Calculated properties

CdThF6 (space group Fm-3m) was studied in r2SCAN+D3(BJ) (remark: without LO-TO splitting), where its maximum zone-center phonon frequency (no LO-TO splitting) equals 594 1/cm. Within PET-OMAD-S (machine-learned potential), BeHg4Se5 (space group I-4) ((001) biaxial strain, ε = -1%) (remark: without LO-TO splitting) is found to have a maximum zone-center phonon frequency (no LO-TO splitting) of 449 1/cm. Within r²SCAN, wurtzite InAs (uniaxial [0001] strain of +0.8%) (remark: without LO-TO splitting) is found to have a maximum zone-center phonon frequency (no LO-TO splitting) of 211 1/cm. As measured, InAs (P63mc) has a highest zone-centre phonon of 217.2 cm⁻¹ (nanostructure, 78 K, Raman scattering). Within r²SCAN, Cu2MgSiS4 (space group Pc) (remark: without LO-TO splitting) is found to have a maximum zone-center phonon frequency (no LO-TO splitting) of 517 1/cm.